HSE06 gives CuInTeS (I2₁2₁2₁, #24) a formation energy of -0.49 eV per atom.
PBEsol against the same mixture relaxed again predicts that Zr₄SiC₃ (P6₃/mmc, #194) (compare: mixture) has an energy in PBEsol above the mixture of its competing phases of 44 meV per atom.
r2SCAN predicts that La₃Sn₇ (Cmmm, #65) has a width of the hyperbolic range of photon energy of 0.00 eV, a chroma C* of 3, a lightness L* of 81, a redness a* of 3, a yellowness b* of 0.0 and a least plasma energy over polarisations of 2.83 eV.
HSEsol predicts that defect chalcopyrite CdAl₂Te₄ has an electronic permittivity of 7.05, a lowest optical vibration at Γ of 54 cm⁻¹ and a highest vibration at Γ, with the longitudinal shift of 344 cm⁻¹.
r²SCAN+U predicts that the NiCrO₄·H₂O (010) surface (C2/c, #15) has a surface energy of 0.62 J/m².
HSE06+D3 gives suredaite (PbSnS₃) a magnetic moment of 0.00 μB per atom.
HSE06+D3 gives SmPt₃H₃ (P6₃/mmc, #194) (remark: 4f levels left out) a calculated band gap of 0.00 eV.
Measurements on BiSb3Te6 (alloy, R-3m) find a band gap of 0.17 eV (FTIR absorption edge). HSE06 predicts that BiSb3Te6 (R3m) has a calculated band gap of 0.54 eV.
PBEsol gives the CaNi₂Ge₂ (102) surface (I4/mmm, #139) (spin-restricted) a work function of 3.69 eV.
r2SCAN gives Mo₅GaC₂ (Immm, #71) a formation energy of -0.03 eV per atom.
r2SCAN predicts that In₂TeS₂ (I4₁md, #109) has an electronic permittivity by r2SCAN of 5.52.
When BeO (P63mc) is measured, the volume is 6.90 Å³/atom (diffraction). HSEsol gives bromellite (BeO) a volume of 6.7 Å³ per atom.